| crystal | symmetry | case | method | remark | maximum zone-center phonon frequency (no LO-TO splitting) [cm⁻¹] | observed |
|---|---|---|---|---|---|---|
| wurtzite GaP | P63mc, No. 186 | +2% biaxial strain in the (10-10) plane | GFN1-xTB (tight binding) | without LO-TO splitting | 298 | unstrained GaP (zincblende, F-43m): highest zone-centre phonon = 365 cm⁻¹ (quoted experimental phonon frequency) |